{"formula": "NaYbP₂S₆", "sg": "P1̄", "xc": "optB88-vdW", "ΔHf [eV atom⁻¹]": -0.9}
{"formula": "daubréelite (FeCr₂S₄)", "xc": "PBE", "atomic volume [Å3/atom]": 17, "measured": "volume = 17.83 Å³/atom (diffraction)"}